CsLu7S11 (Cmce): calculated and measured properties

Volume. Calculations give 25.61 Å³/atom with PBE0, 25.85 Å³/atom with LAK, 25.23 Å³/atom with r²SCAN, 24.31 Å³/atom with GGA-PBEsol, 25.64 Å³/atom with GGA-PBE, 24.78 Å³/atom with AM05, 25.33 Å³/atom with r2SCANh, 24.98 Å³/atom with MS2, 26.98 Å³/atom with BLYP, 24.72 Å³/atom with vdW-DF3-opt2, 23.51 Å³/atom with LDA, 25.55 Å³/atom with rVV10, 25.63 Å³/atom with HSE and 24.64 Å³/atom with optB86b-vdW. Measurements give 25.13 Å³/atom (293 K, diffraction).